When Ti3IrSi4 (Pm) (-0.5% biaxial strain in the (001) plane) is calculated with DFT-r2SCAN, the unit cell dimension a is 4.890 angstrom, the b lattice parameter is 3.740 angstrom, the unit-cell edge length c is 6.262 angstrom, the theoretical density is 6.500 g cm⁻³, the average nearest-neighbor distance is 2.466 angstrom and the minimum distance from Ir to its nearest neighbors is 2.470 angstrom.
As measured, Ba2In2O5 (Ima2) has a = 16.754, b = 6.105, c = 5.973 Å (diffraction, on the paper's own axes). When Ba2In2O5 (Ima2) (-1.5% uniaxial strain along [100]) is calculated with DFT-PBEsol, the unit cell dimension a is 16.36 angstrom, the b lattice parameter is 6.179 angstrom, the unit-cell edge length c is 5.987 angstrom, the theoretical density is 6.413 g cm⁻³, the average nearest-neighbor distance is 2.209 angstrom and the minimum distance from O to its nearest neighbors is 2.034 angstrom.
We ran DFT-PBE on W2MoC2Si (#38) and found that its mean atomic volume is 12.3 A^3/atom.
We ran PW91 on Fe2Co4SbSi (#166) and found that its total magnetic moment per atom is 1.20 Bohr magnetons per atom.